ordered MoSe₀.₅S₁.₅, atomically thin sheet, +0.8% biaxial strain in its plane by GFN1-xTB (tight binding) -> lowest optical phonon at the zone centre (negative if imaginary) 104.7 cm⁻¹
NaO4I in I41/a by r2SCAN -> volume 13.9 Å³ per atom [experiment: volume 14.18 Å³/atom (diffraction)]
TiCr3N4 in Pm-3m by r2SCAN (remark: not the ground state) -> density of states within about 0.2 eV of the Fermi level 0.186 states/eV per atom, spin polarisation near the Fermi level -20.98 %, shear modulus (Hill average) 194.2 GPa, Young's modulus (Hill average) 471.5 GPa, elastic constant C11 586.0 GPa, elastic constant C12 119.2 GPa
SrCd₃O₄ in Pm3̄m by PBE -> shear modulus (Hill average) 50.98 GPa, Young's modulus (Hill average) 132.4 GPa, elastic constant C11 178.6 GPa, elastic constant C12 75.51 GPa, elastic constant C44 50.60 GPa, Poisson's ratio (Hill average) 0.299
tungstia in Cmcm, +1.2% uniaxial strain along [001] by PBE -> mean electron effective mass 0.35 electron masses [experiment: unstrained WO3 (P21/c): electron mass 0.9 m_e (298 K, approximate value)]
Pd in Fm-3m, -2% biaxial strain in the (110) plane by PBEsol -> volume 14.3 Å³ per atom [experiment: unstrained Pd (Fm-3m): volume 14.75 Å³/atom (diffraction)]
CdZrO₂Br₂ in P4mm by PBE0@PBE -> calculated smallest direct gap 3.781 eV
In₂Ga₃AlN₆ in P3m1, +1.6% biaxial strain in the (11-20) plane by PBE+D3 -> hole mass (harmonic mean over directions) 0.300 m_e